Computed values

Formula; Symmetry; Case; Theory; Remark; net magnetic moment μ [Bohr magnetons per atom]; measured
Zr2TiCu3; P4/mmm; -; r2SCAN+rVV10; -; 0.4; -
VFeIrNi; Pmmm; (001)-plane biaxial strain: -0.5%; optB86b-vdW; doubtful; 0.4; -
TaW2Co; Fm-3m; -; HSE; not the ground state; 0.5; -
MnFe3Co3Pt; Pmm2; +0.8% biaxial strain in the (010) plane; BEEF-vdW; -; 2.1; -
Co5Cu4; I4/mmm; -; WC; -; 0.9; -
Mn3Co3Ni2; Immm; -; r²SCAN; -; 2.1; -
RuCrSb2; Pmc21; -; HSE; -; 0.8; -
CrCo2Te4; C2/m; fixed CrRh2Te4 cell; GGA-PBEsol; -; 0.6; -
Fe3Ge; Fm-3m; +0.5% [111] uniaxial strain; GGA-PBEsol; -; 1.3; unstrained Fe3Ge (Fm-3m): saturation moment per atom = 1.323 μB (saturation magnetisation)
Co6Sn5Al; Cmmm; +1.2% biaxial strain in the (010) plane; GGA-PBEsol; -; 0.3; -
TiCo7; Fm-3m; (001)-plane biaxial strain: -2.25%; vdW-DF2; -; 0.9; -
BaAl2V2O8; P-3; -; GGA-PBEsol; -; 0.2; -
MnPtS4; C2/m; -; rev-vdW-DF2; -; 0.5; -
RuNiCo4; C2/m; -; LDA; -; 1.2; -
CrAl3; I4/mmm; -2% [001] uniaxial strain; HSE; not the ground state; 0.7; -
MnPd2Ga; Fm-3m; -; HSE; -; 1.1; -